vdW-DF3-opt2 predicts that Ag₆HgGa (P4/mmm, No. 123) has a formation energy of 0.00 eV atom⁻¹.
r2SCAN gives Nb₄Ni₃ (P6/mmm, No. 191) (lattice parameters set to Nb₄Au₃ values) an elastic tensor component C33 of 210.8 GPa, an elastic tensor component C44 of 52.43 GPa, a Poisson's ratio (Voigt–Reuss–Hill average) of 0.178, a polycrystalline longitudinal elastic wave velocity vl of 4.657 km s⁻¹, a polycrystalline shear wave velocity of 2.916 km s⁻¹ and an elastic Debye temperature θD of 365.9 K.
PET-OMat-S (machine-learned potential) gives Ti2Mn2Ir2AlGe (P-4m2) a formation energy of -0.66 eV atom⁻¹.
r2SCAN gives MoCo₃B₂ (P6/mmm, No. 191) a formation energy of -0.09 eV atom⁻¹.
GW (G₀W₀@r²SCAN) predicts that C₁₀H₅Cl₂NO₂ (P1̄, No. 2) (at 3 GPa) has a theoretical lowest direct bandgap of 4.670 eV.
PBEsol predicts that InNi4 (Immm) (spins ferromagnetic) has a theoretical Eg of 0.00 eV.
PET-MAD-S 1.6 (machine-learned potential) predicts that InYGa (P-62m) has a bulk elastic modulus of 61 GPa.
PBEsol gives Ca₃RhCu (P2₁/m, No. 11) ((100) in-plane biaxial strain of -0.8%) (remark: doubtful) a density of electronic states g(E) within roughly 0.2 eV on either side of the Fermi level of 0.369 states/eV per atom.
DD-RSH-CAM gives C₁₃H₁₁Br₂N₂Sb (Cm, No. 8) (at 4 GPa) a theoretical Eg of 3.74 eV.
v2-sregTM predicts that FeRu₂Rh (I4̄m2, No. 119) (remark: not the ground state) has a density of electronic states g(E) within roughly 0.2 eV on either side of the Fermi level of 1.103 states/eV per atom, an average Fermi velocity of 3.759 10⁵ m/s, a spin polarization near the Fermi level of 12.93 % and a largest local magnetic moment (spin contribution) of 2.375 μB.
r2SCAN gives Ta4C3P (R-3m) a bulk elastic modulus of 283 GPa.
MACE-MPA-0+D3(BJ) (machine-learned potential) predicts that C6H3F5O3Se (P-1) has a lowest zone-center optical phonon frequency (negative if imaginary) of 21.66 cm⁻¹.
HSE06 predicts that Mo₂Ru₃Ni₃ (P6̄m2, No. 187) has a density of electronic states g(E) within roughly 0.2 eV on either side of the Fermi level of 0.453 states/eV per atom.
HSE06 predicts that NaMoIn₂F₆ (Fm3̄m, No. 225) has a calculated density of 4.674 g/cm3, a mean NN distance of 2.284 Å, a lattice parameter along the a axis of 8.695 Å and a mean distance between the indium site and the 12 closest atoms of 3.076 Å.
rVV10 gives 1T-NbSe2 (P-3m1) (+1.2% uniaxial strain along [11-20]) a density of electronic states g(E) within roughly 0.2 eV on either side of the Fermi level of 0.660 states/eV per atom, an average Fermi velocity of 4.182 10⁵ m/s, an elastic strain energy of 1.089 meV/atom and a σ_uniaxial (tensile > 0) of 1.215 GPa.
HSE06 predicts that Cs₂VI₅Br (I4mm, No. 107) has a largest local magnetic moment (spin contribution) of 1.170 μB.
r²SCAN+rVV10 gives PoBiBr (P3m1) a formation energy of -0.60 eV atom⁻¹.
PBEsol gives Sc₂Ru₆C (Fm3̄m, No. 225) a density of electronic states g(E) within roughly 0.2 eV on either side of the Fermi level of 1.411 states/eV per atom.
Measurements on WS2 (single layer, P63/mmc) find a hole mass of 0.4 m_e (monolayer, film, 110 K, ARPES). GFN1-xTB (tight binding) gives WS₂ (P6̄m2, No. 187) (remark: doubtful: it relaxed to a cell whose proportions differ from the given one's by over 8%) a directional harmonic mean hole mass ⟨1/mh*⟩⁻¹ of 0.700 m_e.
LDA+U predicts that FeOBr (P2/c, No. 13) has an average volume per atom of 17.0 A^3/atom.
PBEsol gives Ag₂ZnSiS₂Te₂ (Pm, No. 6) a formation energy of -0.24 eV atom⁻¹.
LDA predicts that Nb₂CSe₂ (R3̄m, No. 166) (initial space group R3̄m) (remark: doubtful: it includes the strain energy of another functional's geometry) has a formation energy of -0.85 eV atom⁻¹.
HSE06 predicts that CdMg₂Zn₂SeTe₄ (Cm, No. 8) has a theoretical lowest direct bandgap of 1.715 eV.
PBEsol predicts that TiNi3 (Pmmn) has an elastic Debye temperature θD of 485.8 K.
r²SCAN+D3(BJ) predicts that AsCl₃ (R3̄, No. 148) (at 2 GPa) has an average volume per atom of 25.1 A^3/atom.
PBEsol gives ZnPbHg₆Te₈ (Pm, No. 6) a calculated density of 7.425 g/cm3, a mean NN distance of 2.779 Å, a lattice parameter along the a axis of 7.546 Å, a lattice constant b of 9.238 Å, a c-axis length of 8.011 Å and a conventional-cell β of 90.43 °.
r2SCAN predicts that MgCdMn₂Te₄ (R3m, No. 160) (remark: not the ground state) has a directional harmonic mean hole mass ⟨1/mh*⟩⁻¹ of 0.322 m_e, a Voigt–Reuss–Hill shear modulus of 13.21 GPa, a Young's modulus (Voigt–Reuss–Hill average) of 35.75 GPa, an elastic tensor component C11 of 62.25 GPa, an elastic tensor component C12 of 32.28 GPa and an elastic tensor component C13 of 27.89 GPa.
LDA gives PdO₂F₅ (P1, No. 1) (+2.4% uniaxial deformation along [001]) a density of electronic states g(E) within roughly 0.2 eV on either side of the Fermi level of 0.686 states/eV per atom.
In the lab, unstrained ZnV2O4 (I41/amd) shows an ordered moment of 0.65 μB (for V, 1.8 K, neutron powder diffraction). r2SCAN gives ZnV₂O₄ (I4₁/amd, No. 141) ((100) in-plane biaxial strain of +2%) a density of electronic states g(E) within roughly 0.4 eV on either side of the Fermi level of 0.460 states/eV per atom and a largest local magnetic moment (spin contribution) of 1.763 μB.
GFN1-xTB (tight binding) predicts that PtS (P4₂/mmc, No. 131) ((001) in-plane biaxial strain of -0.75%) (remark: doubtful: it relaxed to a cell whose proportions differ from the given one's by over 8%) has a lowest zone-center optical phonon frequency (negative if imaginary) of 75.46 cm⁻¹.
MACE-MPA-0 (machine-learned potential) gives CaZnOS (P6₃mc, No. 186) an average volume per atom of 17.7 A^3/atom.
r2SCAN gives C₅H₅BrClN (Pca2₁, No. 29) (at 2 GPa) (remark: doubtful) a directional harmonic mean hole mass ⟨1/mh*⟩⁻¹ of 3.205 m_e.